Computed values

Formula	Space group	Case	lab value	Theory	Calculated VBM–CBM gap [eV]
YNaSn2S4	No. 10	-	-	LAK	1.19
Ga3AlPAs3	P3m1	+1% biaxial strain in the (10-10) plane	-	GW (G0W0 from PBEsol)	1.53
WSSe	No. 156	-	WSSe (R3m): optical gap 1.84 eV (film, 1 layer, photoluminescence band centre)	N12-SX	1.13
CaMnIrGe2	No. 119	-	-	HISS	0.00
Mg4AuCu2Ga	No. 166	-	-	DFT (r2SCAN)	0.00
C3H4I2O2	No. 14	1 GPa	-	HSE06+D3	3.79
Pb3Cu2Zn2P4	No. 164	-	-	BLYP	0.00
HgInTeI	No. 156	+1.6% biaxial strain in (0001), no Poisson relaxation	-	HSE06+D3	1.20